{"compound": "SnS", "space_group": "I4/m", "system": "(100) surface, 5.5 Å film", "method": "HISS", "CBM depth below vacuum [eV]": 3.59, "observed": "SnS (orthorhombic (GeS-type, Pnma)): electron affinity 3.78 eV ((100) face, photoemission plus optical absorption)"}
{"compound": "NiMnLa2O6", "space_group": "P21/c", "system": "(010) surface, film thickness 10.8 Å", "method": "HSEsol", "CBM depth below vacuum [eV]": 4.10}
{"compound": "LiO3", "space_group": "Imm2", "system": "(100) surface, film thickness 5.4 Å", "method": "HSE", "CBM depth below vacuum [eV]": 4.78}
{"compound": "Sb2OSSe", "space_group": "C2/m", "system": "two-dimensional crystal, 2-layer-thick film", "method": "LDA", "CBM depth below vacuum [eV]": 3.84}